DFT results

Task: estimate the r2SCAN+D3(BJ)-ATM result for ScAl3N4 (space group R3m) (remark: without LO-TO splitting).
Answer: top optical phonon 838 cm⁻¹

Task: estimate the mBEEF result for Rb2AgRhH6 (space group P-3m1) (-4.5% (0001) biaxial strain, out-of-plane dimension fixed).
Answer: energy relative to the unstrained cell 12.67 meV/atom and mean in-plane stress, positive in tension -2.672 GPa

Task: estimate the PET-OMat-S (machine-learned potential) result for NiAu7 (space group Fm-3m).
Answer: longitudinal speed of sound in a polycrystal 3.037 km/s, transverse speed of sound in a polycrystal 0.918 km/s and elastic Debye temperature 120.9 K

Task: estimate the DFT-LDA result for TlInZnSiTe4 (space group I222).
Answer: volume 27.3 Å³ per atom

Q: What does r2SCAN meta-GGA give for HfMn2S6 (space group P-3m1)?
A: The net moment is 0.67 μB per atom.

Q: What does N12-SX give for NaRa2O6Br (space group Fm-3m)?
A: The volume is 14.7 Å³ per atom.

Q: What does PET-OMat-S (machine-learned potential) give for BaCaMg2In2 (space group P-3m1)?
A: The lowest optical phonon at the zone centre (negative if imaginary) is 57.50 cm⁻¹.

Experiment gives ZnTe (zinc blende, F-43m) a highest zone-centre phonon of 177 cm⁻¹ (single crystal, 300 K, off-resonance Raman).
Task: estimate the rVV10 result for rock-salt ZnTe (remark: without LO-TO splitting).
Answer: top optical phonon 47 cm⁻¹